First-principles data

According to r2SCAN+rVV10, MgAl$_2$TeSe$_3$ (P1) (T = 300 K) has a frequency below which heat is carried in 100 nm grains (50%) of 51 cm-1 and a frequency below which heat is carried in 100 nm grains (90%) of 108 cm-1.

At the DFT (r2SCAN) level, SrZr(BO3)2 (R-3) (at 600 K) shows a lattice thermal conductivity within one 100 nm grain (a) of 2.5 W/(m K), a lattice thermal conductivity within one 100 nm grain (b) of 2.5 W/(m K) and a lattice thermal conductivity within one 100 nm grain (c) of 1.5 W/(m K).

At the HSE06 + spin-orbit coupling level, holes in La2ZrO5 (Pnma) shows a Seebeck coefficient at 600 K (doping 1e+18 per cm³) of 758 μV/K, a Seebeck coefficient at 600 K (doping 1e+19 per cm³) of 560 μV/K, a Seebeck coefficient at 600 K (doping 1e+20 per cm³) of 361 μV/K and a Seebeck coefficient at 600 K (doping 1e+21 per cm³) of 164 μV/K.

According to DFT (r2SCAN), sodium copper fluoride (Na$_2$CuF$_4$) (P2$_1$/c) (T = 300 K) has a lattice thermal conductivity (a) of 2.5 W/(m K), a lattice thermal conductivity (b) of 2.1 W/(m K) and a lattice thermal conductivity (c) of 2.1 W/(m K).

At the DFT (r2SCAN) level, cesium copper hafnium fluoride (Cs$_2$Cu$_3$HfF$_{12}$) (R$\bar{3}$m) shows a net moment of 0.06 μB per atom.

According to DFT (r2SCAN), KAu(IO3)4 (P1) has an isochoric specific heat at 298 K of 0.374 J/(g K).

At the HSE06 + spin-orbit coupling level, mobile holes (h⁺) in Li$_4$SeO$_5$ (C2/c) shows a highest power factor over relaxation time (300 K) of 14 ×10¹⁰ W/(m K² s), a highest power factor over relaxation time (600 K) of 27 ×10¹⁰ W/(m K² s) and a highest power factor over relaxation time (900 K) of 30 ×10¹⁰ W/(m K² s).

According to HSE06 + spin-orbit coupling, Sb$_2$Te$_2$S (R$\bar{3}$m) has a undoped conductivity over relaxation time (300 K) of 0.015 ×10¹⁸ per Ω m s, a undoped conductivity over relaxation time (600 K) of 0.20 ×10¹⁸ per Ω m s and a undoped conductivity over relaxation time (900 K) of 0.74 ×10¹⁸ per Ω m s.

According to DFT (r2SCAN), the Se 3d XPS peak of tantalum selenide (Ta$_2$Se) (P4/nmm) (reference: 2H-NbSe2, in space group 194) has a binding energy from the Fermi level of 55.12 eV, a binding energy shift of 2.02 eV, an initial state part of the shift of 1.83 eV and a screening part of the shift of 0.19 eV.

At the HSE06 + spin-orbit coupling level, holes in YAg3P2S8 (C2/c) shows a Seebeck coefficient at 600 K (doping 1e+18 per cm³) of 736 μV/K, a Seebeck coefficient at 600 K (doping 1e+19 per cm³) of 537 μV/K, a Seebeck coefficient at 600 K (doping 1e+20 per cm³) of 339 μV/K and a Seebeck coefficient at 600 K (doping 1e+21 per cm³) of 144 μV/K.

At the r2SCAN and HSE06 level, cesium potassium cobalt oxide (CsK$_2$CoO$_2$) (I4/mmm) shows an electronic permittivity of 3.56, an ionic permittivity of 7.07, a refractive index of 1.89, a birefringence of 0.167, a reflectance below the gap of 0.094 and an electronic polarisability of 14.8 Å³ per formula unit.

At the DFT (r2SCAN) level, titanium silicide (Ti$_5$Si$_4$) (P4$_1$2$_1$2) shows a highest phonon frequency of 469 cm-1, a mean phonon frequency of 281 cm-1, a Debye temperature of the mean phonon frequency of 539 K, a widest phonon gap of 15 cm-1, a zero point energy of 52.2 meV/atom and an isochoric specific heat at 298 K of 0.543 J/(g K).

According to r2SCAN+U, BaCo$_3$(P$_2$O$_7$)$_2$ (P2$_1$/c) has a volume of 12.1 Å³ per atom. Experimentally, it has a volume of 11.99 Å³/atom (293 K, diffraction).

At the r2SCAN+U level, francium nickel aluminum fluoride (FrNiAlF$_6$) (Imma) shows a mean phonon frequency (Fr) of 46 cm-1, a mean phonon frequency (Ni) of 236 cm-1, a mean phonon frequency (Al) of 462 cm-1 and a mean phonon frequency (F) of 318 cm-1.

According to hybrid DFT (HSE06), K2NaInP2 (Ibam) has an electronic permittivity of 5.74, a refractive index of 2.40, a birefringence of 0.362, a reflectance below the gap of 0.169 and an electronic polarisability of 23.6 Å³ per formula unit.

At the DFT-PBEsol level, iron boride (Fe$_5$B$_3$) (I4/mcm) shows a plasma energy (carriers by spin, majority) of 2.3 eV, a states at Fermi level (carriers by spin, majority) of 0.28 per eV per atom, an electron phonon coupling lambda (carriers by spin, majority) of 0.36, a transport electron phonon coupling (carriers by spin, majority) of 0.38, a plasma energy (carriers by spin, minority) of 2.8 eV and a states at Fermi level (carriers by spin, minority) of 0.58 per eV per atom.

At the HSE06 + spin-orbit coupling level, holes in monoclinic BaBiO3 (C2/m) shows a Seebeck coefficient at 600 K (doping 1e+18 per cm³) of 530 μV/K, a Seebeck coefficient at 600 K (doping 1e+19 per cm³) of 489 μV/K, a Seebeck coefficient at 600 K (doping 1e+20 per cm³) of 293 μV/K and a Seebeck coefficient at 600 K (doping 1e+21 per cm³) of 102 μV/K.

According to DFT (r2SCAN), Na$_4$MgSi$_2$Se$_6$ (C2) (remark: signs depend on the cell's orientation) has a piezoelectric stress coefficient (e34) of 0.03 C/m² and a piezoelectric stress coefficient (e36) of -0.03 C/m².

According to HSE06 + spin-orbit coupling, SrCa$_2$BN$_3$ (P4/mmm) has a undoped conductivity over relaxation time (a, 600 K) of 0.0012 ×10¹⁸ per Ω m s, a undoped conductivity over relaxation time (a, 900 K) of 0.036 ×10¹⁸ per Ω m s, a undoped conductivity over relaxation time (c, 600 K) of 0.00089 ×10¹⁸ per Ω m s and a undoped conductivity over relaxation time (c, 900 K) of 0.026 ×10¹⁸ per Ω m s.

According to DFT (r2SCAN), the O 1s XPS peak of strontium hafnium oxide (Sr$_4$Hf$_3$O$_{10}$) (I4/mmm) (reference: IrO2, in space group 136) has a binding energy from the valence band top of 527.84 eV, a binding energy shift of -2.16 eV, an initial state part of the shift of -3.81 eV and a screening part of the shift of 1.64 eV.

According to r2SCAN + spin-orbit coupling, mobile holes (h⁺) in perovskite CaZrS$_3$ has a highest power factor over relaxation time (300 K) of 9.3 ×10¹⁰ W/(m K² s), a highest power factor over relaxation time (600 K) of 24 ×10¹⁰ W/(m K² s) and a highest power factor over relaxation time (900 K) of 37 ×10¹⁰ W/(m K² s).

According to r2SCAN + spin-orbit coupling, mobile holes (h⁺) in SiAs$_4$Se$_8$ (F$\bar{4}$3m) (remark: The undoped crystal's own electrons and holes change the coefficient by 10 μV/K or more up to 10¹⁸ per cm³ at 600 K and up to 10¹⁹ at 900 K, and the second set's often at heavier doping and lower temperature too. Those values, of which some even have their sign reversed, hang on the gap, and on giving electrons and holes the same relaxation time. r2SCAN usually makes a gap too narrow. HSE06 gives these bands a gap of 0.98 eV) has a Seebeck coefficient at 600 K (doping 1e+18 per cm³) of 622 μV/K, a Seebeck coefficient at 600 K (doping 1e+19 per cm³) of 475 μV/K, a Seebeck coefficient at 600 K (doping 1e+20 per cm³) of 281 μV/K and a Seebeck coefficient at 600 K (doping 1e+21 per cm³) of 103 μV/K.

According to r2SCAN+rVV10, cesium gold tin sulfide (Cs$_2$Au$_2$SnS$_4$) (Fddd) has an isochoric specific heat at 298 K of 0.231 J/(g K).

According to HSE06 + spin-orbit coupling, n-type conduction in intermetallic TiCoBi (F$\bar{4}$3m) has a Seebeck coefficient at 300 K (doping 1e+18 per cm³) of -639 μV/K, a Seebeck coefficient at 300 K (doping 1e+19 per cm³) of -441 μV/K, a Seebeck coefficient at 300 K (doping 1e+20 per cm³) of -246 μV/K and a Seebeck coefficient at 300 K (doping 1e+21 per cm³) of -84 μV/K.

At the HSE06 + spin-orbit coupling level, n-type conduction in AuInGeS$_3$ (Cmcm) shows a highest power factor over relaxation time (with a coefficient of at least 100 microvolt per K, 300 K) of 5.3 ×10¹⁰ W/(m K² s) and a highest power factor over relaxation time (with a coefficient of at least 100 microvolt per K, 600 K) of 19 ×10¹⁰ W/(m K² s).

At the DFT (r2SCAN) level, silver gold gallium oxide (AgAuGa$_2$O$_4$) (P$\bar{6}$m2) (T = 600 K) shows a cubic forces at classical thermal displacements percent of harmonic of 23, a four phonon percent of heat carrying phonons scattering of 17 and a tunnelling percent of conductivity of 4.

According to DFT (r2SCAN), BaBi(SeO3)2Cl (Cmc21) has an electronic permittivity of 3.99, an ionic permittivity of 17.8, a refractive index of 2.00, a birefringence of 0.133, a reflectance below the gap of 0.111 and an electronic polarisability of 22.0 Å³ per formula unit.

According to r2SCAN + spin-orbit coupling, electron transport in Ba4YCuW2O12 (P4/mmm) (remark: The undoped crystal's own electrons and holes change the coefficient by 10 μV/K or more up to 10¹⁹ per cm³ at 300 K, up to 10²⁰ at 600 K and up to 10²⁰ at 900 K, and the second set's often at heavier doping and lower temperature too. Those values hang on the gap, and on giving electrons and holes the same relaxation time. r2SCAN usually makes a gap too narrow. HSE06 gives these bands a gap of 1.37 eV) has a highest power factor over relaxation time (300 K) of 6.5 ×10¹⁰ W/(m K² s), a highest power factor over relaxation time (600 K) of 9.6 ×10¹⁰ W/(m K² s) and a highest power factor over relaxation time (900 K) of 11 ×10¹⁰ W/(m K² s).

According to r2SCAN+rVV10 and r2SCAN, Tl$_2$HgGeTe$_4$ (I$\bar{4}$2m) has a mean electronic permittivity of 14.04.

According to DFT (r2SCAN), magnesium niobium boride (MgNb$_2$B$_6$) (P6/mmm) has a resistivity at 300 K of 13.0 μΩ cm.

According to r2SCAN+U+rVV10, FeSb2F8 (P-1) has an energy above hull of 24 meV/atom, a density of 4.74 g/cm³ and a formation energy with spin-orbit coupling of -2.469 eV/atom.

According to HSE06 + spin-orbit coupling, electrons in antiperovskite Mg3AsN (Pm-3m) has a highest power factor over relaxation time (300 K) of 14 ×10¹⁰ W/(m K² s), a highest power factor over relaxation time (600 K) of 42 ×10¹⁰ W/(m K² s) and a highest power factor over relaxation time (900 K) of 78 ×10¹⁰ W/(m K² s).